PET-OMAD-S (machine-learned potential) run on body-centered cubic Ta finished: volume per atom = 18 Å^3/atom; vs measured: volume 18.06 Å³/atom (diffraction)
DFT-HSE06 run on Sr3SSe2 (P-3m1), -0.5% uniaxial strain along [1-100] finished: mean transverse strain ε_trans = 0.128 %
DFT-PBEsol run on Ta2TiWC2 (P3m1) (remark: doubtful) finished: ρab (phonon-limited, 300 K) = 35.10 uOhm cm, phonon-limited resistivity along the c axis at room temperature = 67.29 uOhm cm, electron-phonon mass enhancement parameter λ = 0.135, electronic mean free path at room temperature = 12.34 nm
GAM run on Zr4PdAg (P4/mmm) finished: density of states N(E) averaged over approximately EF ± 0.4 eV = 0.667 states/eV per atom
r2SCAN+SOC run on ZrTa3Ge2 (I4mm) (remark: doubtful: it includes the strain energy of another functional's geometry) finished: E_form = -0.5 eV/atom
DFT (LDA) run on Hg2SeTe (Pmmn), in the Sn2SeTe lattice (remark: doubtful) finished: density of states N(E) averaged over approximately EF ± 0.2 eV = 0.630 states/eV per atom
WC run on BaAgN2 (P4/mmm) finished: lowest ω_opt(Γ) (< 0 if imaginary) = -159.3 cm-1
DFT-r2SCAN run on HfZr3O (Pm-3m) finished: E_form = -1.2 eV/atom
DFT-r2SCAN run on Y2ZrN3 (P-3m1), under 12 GPa pressure finished: lowest ω_opt(Γ) (< 0 if imaginary) = 147.3 cm-1
DFT-HSE06 run on Y3PdCd2 (P4/mmm) finished: lowest ω_opt(Γ) (< 0 if imaginary) = 62.09 cm-1
DFT-r2SCAN run on IrCuAl2 (P-6m2), on the lattice of NiCuAl2 finished: (ρλ)_c = 6.743 10⁻¹⁶ Ω m²
DFT-r2SCAN run on vacancy-ordered double perovskite Cs2TeBr6 finished: cell parameter a = 11.06 Å, calculated density = 4.284 g/cm^3, average distance from each atom to its closest neighbor = 2.986 Å; vs measured: a = 10.888 Å